| Crystal | Space group | expt. | Method | Computed band gap [eV] |
|---|---|---|---|---|
| tetragonal TaNaO3 | - | TaNaO3 (orthorhombic, Pnma): band gap = 4.1 eV (direct) | HSE | 3.79 |
| VMn2OF5 | P1, #1 | - | r2SCAN+U | 1.81 |
| HfF4 | I4/mmm, #139 | - | r²SCAN | 5.88 |
| KFeCoAs2 | I-4m2 | - | r²SCAN | 0.00 |
| Ba2MgCoO6 | Fm-3m | - | HSE | 0.08 |
| Bi2ZnRa | I4/mmm, #139 | - | HSE | 0.00 |
| HgAg2S2 | P21/c, #14 | - | HSE | 1.35 |
| WLiCsO4 | I-4, #82 | - | HSE | 6.27 |
| YLuF6 | P-6, #174 | - | HSE | 10.50 |
| H6O2NaAl3F12 | R-3m, #166 | - | DD-r2SCANH | 14.24 |
| InOF | Fddd, #70 | - | HSE | 3.52 |
| GaSbO4 | Pnc2 | - | r2SCAN+rVV10 | 2.18 |
| He2CoFeF6 | P4/mmm, #123 | - | r2SCAN+U | 2.29 |
| YLuBr6 | R-3, #148 | - | HSE | 4.78 |
| TaNaRb2S4 | C2, #5 | - | DD-r2SCANH with spin-orbit coupling | 4.88 |
| Th2N2Se | P-3m1, #164 | - | GW (G0W0 from r2SCAN) | 2.54 |
| AlFeBi2O6 | R3, #146 | - | r2SCAN+U | 2.53 |
| ZnSr2O2Cl2 | I4/mmm, #139 | band gap = 3.66 eV (powder, 295 K, diffuse reflectance) | HSE | 3.36 |
| CrMgO4 | Cmcm, #63 | - | r2SCAN+U | 2.67 |
| BiCs4Cl | P4/mmm, #123 | - | HSE | 0.39 |
| CaPtO3 | R-3 | - | vdW-DF3-opt2 | 1.68 |
| Bi3AuCa5 | P63/mcm, #193 | - | HSE | 0.00 |
| BeLiF3 | P21/c, #14 | - | an optimally tuned hybrid | 14.87 |
| zinc-blende ZnTe | - | band gap = 2.26 eV (bulk) | DD-r2SCANH with spin-orbit coupling | 2.29 |
| ZnNa2SiS4 | Pna21, #33 | - | HSEsol | 4.12 |
| Zn2Ni2Y3Si4 | C2/m, #12 | - | r²SCAN | 0.00 |
| La2CrReO8 | P-1 | - | r²SCAN | 0.73 |
| CdMgCa2S4 | R-3m, #166 | - | HSE | 3.96 |
| YGaAl | P-6m2 | - | GGA-PBE | 0.00 |
| BaHCl | P4/nmm, #129 | - | HSE | 4.53 |
| ThNa2S3 | R-3, #148 | - | HSEsol | 3.85 |
| Si3O4BrCl3 | C2, #5 | - | DD-r2SCANH with spin-orbit coupling | 9.34 |